Simulation summary

formula, space group, case, theory, remark, result, experiment
A15 Nb3Pb, Pm-3n, "Sb substituting for Pb, 1 in 8", WC, -, DOS within ~0.4 eV of E_F 1.145 states/eV per atom, -
Al2AsP, P-4m2, "neutral Al on the P site, 32-atom host supercell, chemical potentials taken from the elemental phases", PBE+D3(BJ), -, formation energy 4.21 eV, -
Sn2GeSi5, Pm, -, GGA-PBEsol, doubtful: it includes the strain energy of another functional's geometry, "E_mix (ref. Sn3Si5 and Ge3Si5, both Pm) 7.313 meV per atom", -
silica, I-4, -, PBE0@PBE, -, "theoretical direct gap E_g,dir 8.204 eV", "SiO2 (P42/mnm): optical gap 8.75 eV (single crystal, 290 K, optical absorption threshold)"
Al3GaAs4, P-43m, "Zn substituting for Ga, 1 in 4", PET-MAD-S 1.6+D3(BJ) (machine-learned potential), -, energy of substitution 0.55 eV, -
(101) As2CaCo2 surface, I4/mmm, film thickness 11.2 Å, GGA-PBE, -, net magnetic moment μ 0.08 μ_B/atom, -
WMoSe4, Pmma, "sheet, 2 layers", LDA, -, ionisation energy 5.26 eV, -
(001) Al2Cu surface, P2/m, film thickness 13.2 Å, LDA, doubtful: it includes the strain energy of another functional's geometry, specific surface energy 1.15 J/m^2, -